When unstrained Rb (Im-3m) is measured, the band gap is 0 eV (a metal, no gap). Calculations on body-centered cubic Rb (+1.6% biaxial strain in the (111) plane) with r2SCAN meta-GGA yield a theoretical electronic band gap of 0.00 eV. Calculations on TaWC (P3m1) (on the lattice of TaNbC) with GGA-PBEsol yield a DOS near EF (about ±0.2 eV) of 0.355 states/eV per atom, a mean Fermi velocity ⟨vF⟩ of 6.516 10⁵ m/s, a Drude plasma energy ħω_p averaged over directions of 5.593 eV, a free-carrier plasma energy in the ab plane of 5.421 eV, a Drude ħω_p (c-axis component) of 5.921 eV and a direction-averaged ρλ of 11.15 10⁻¹⁶ Ω m². In the lab, unstrained C (phase not stated) shows a density of 2.25 g/cm³. Calculations on C (R-3m) (+1.2% biaxial strain in the (0001) plane) with rev-vdW-DF2 yield a lattice parameter a of 2.495 Å, a c-axis length of 20.31 Å, a calculated density of 2.186 g/cc, an average nearest-neighbor distance ⟨dNN⟩ of 1.440 Å, a minimum distance from C to its nearest neighbors of 1.440 Å and a distance from carbon to the furthest atom in its first coordination sphere of 1.440 Å. Calculations on CdSe (P63/mmc) with MS2 (remark: doubtful: it includes the strain energy of another functional's geometry) yield a relative energy vs. the wurtzite polymorph of 123.3 meV atom⁻¹. With PET-MAD-S 1.6 (machine-learned potential), we obtain for WRuGe2 (Fm-3m) a G_VRH of 68.47 GPa, a Young's modulus (Voigt–Reuss–Hill average) of 184.0 GPa, a C11 of 275.5 GPa, a C12 of 156.1 GPa, a C44 of 75.04 GPa and a νH of 0.344. Calculations on LaScO3 (P-6m2) with vdW-DF-C09 yield a bulk modulus B0 of 115 GPa. With WC, we obtain for CaPb3 (Pm-3m) (remark: doubtful: it includes the strain energy of another functional's geometry) an enthalpy of mixing ΔH_mix with respect to pure Fm-3m calcium and Fm-3m lead of -368.3 meV atom⁻¹. With r2SCAN meta-GGA, we obtain for HfTiGe2 (P4/mmm) a cell volume per atom of 18.7 Å3/atom. As measured, unstrained GaP (F-43m) has a volume of 20.24 Å³/atom (diffraction). With GGA-PBE, we obtain for cubic GaP (+1.6% biaxial strain in the (001) plane) a cell volume per atom of 21.6 Å3/atom. Calculations on Li2PtGa (F-43m) with LAK yield a DOS near EF (about ±0.2 eV) of 0.322 states/eV per atom and a mean Fermi velocity ⟨vF⟩ of 9.132 10⁵ m/s. With GW (G0W0 from PBE), we obtain for SrC2 (I4/mmm) (on the lattice of CaC2) a theoretical Eg^dir of 3.812 eV. In experiments on InP (F-43m) at ambient pressure, the hole mass is 0.4 m_e (298 K). Calculations on zinc-blende InP (at 3 GPa) with GLLB-SC yield a reciprocal of the direction-averaged inverse hole effective mass of 0.199 m0. Calculations on InAuPdSn (P3m1) with DFT-LDA yield a ΔEf of -0.40 eV atom⁻¹. Calculations on GaBP2 (P3m1) (+2% biaxial strain in the (0001) plane) with GGA-PBEsol yield a polycrystalline transverse sound velocity of 4.564 km s⁻¹ and an elastic-constant Debye temperature TD of 593.5 K. Measurements on unstrained In (I4/mmm) find a plasma energy of 10.9 eV (unrestricted Drude plus two-Lorentz fit). With DFT-LDA, we obtain for bct In (+1.5% biaxial strain in the (001) plane, other dimensions held) a DOS near EF (about ±0.2 eV) of 0.457 states/eV per atom, a mean Fermi velocity ⟨vF⟩ of 14.59 10⁵ m/s, a Drude plasma energy ħω_p averaged over directions of 10.25 eV, a free-carrier plasma energy in the ab plane of 10.34 eV, a Drude ħω_p (c-axis component) of 10.08 eV and a direction-averaged ρλ of 7.338 10⁻¹⁶ Ω m². With r2SCAN meta-GGA, we obtain for TiWRuC (P-6m2) a cell volume per atom of 12.6 Å3/atom.